Calculated properties

- Ga2In3AlN6 in Amm2: PET-OMAD-S (machine-learned potential) volume per atom 11.0 A^3/atom
- boron antimonide in Pm-3m: CHGNet 0.3.0 (machine-learned potential) volume per atom 16.2 A^3/atom
- Co3NiSi8 in C2/m, -0.5% uniaxial strain along [010]: r2SCAN meta-GGA density of states N(E) averaged over approximately EF ± 0.4 eV 0.261 states/eV per atom, total energy per atom referenced to zero strain 0.224 meV atom⁻¹, σ (uniaxial, tension positive) -1.130 GPa
- La3FeAl2O9 in P4/mmm, -1.2% biaxial strain in the (001) plane: DFT (PBEsol) density of states N(E) averaged over approximately EF ± 0.4 eV 0.169 states/eV per atom, spin polarization P close to the Fermi level -53.33 %, largest local spin magnetic moment μ_spin 1.930 Bohr magnetons, total energy per atom referenced to zero strain 4.191 meV atom⁻¹, mean biaxial stress (tension positive) -5.272 GPa
- niobium ditelluride, freestanding sheet, on the lattice of VTe2: DFT (PBEsol) (remark: doubtful) density of states N(E) averaged over approximately EF ± 0.2 eV 0.816 states/eV per atom
- GaIn3P4 in P-43m, +2.4% biaxial strain in the (111) plane: HSE06@PBE computed minimum direct energy gap 0.918 eV [expt.: In0.75Ga0.25P (P63mc): band gap 1.6 eV (nanostructure, 10 K, photoluminescence assigned to band-to-band emission)]
- anatase (titanium dioxide), +1% biaxial strain in the (001) plane: GFN1-xTB (tight binding) total energy per atom referenced to zero strain 1.349 meV atom⁻¹, mean biaxial stress (tension positive) 2.103 GPa
- SnHfPb2O6 in P4/m, -2.25% biaxial strain in the (001) plane: DFT-LDA computed minimum direct energy gap 2.113 eV